First-principles data

formula	symmetry	system	functional	result	expt.
3C-SiC	F-43m	-	HSEsol	calculated electronic band gap 2.19 eV	band gap = 2.4 eV (3C, zincblende, 298 K)
cobalt(II) chloride	-	2D form, strained +2.4% along both in-plane axes	r2SCAN	ionization energy 7.06 eV	-
ordered SnS$_{1.75}$Se$_{0.25}$	R3m, rhombohedral	-	HSE03	calculated minimum direct band gap 1.553 eV	-
corundum-type indium(III) oxide	-	(10$\bar{1}$0) plane strained biaxially by +0.5%	SevenNet-0 (machine-learned potential)	cell volume per atom 13.4 Å^3/atom	unstrained In2O3 (R-3c): volume = 12.61 Å³/atom (diffraction)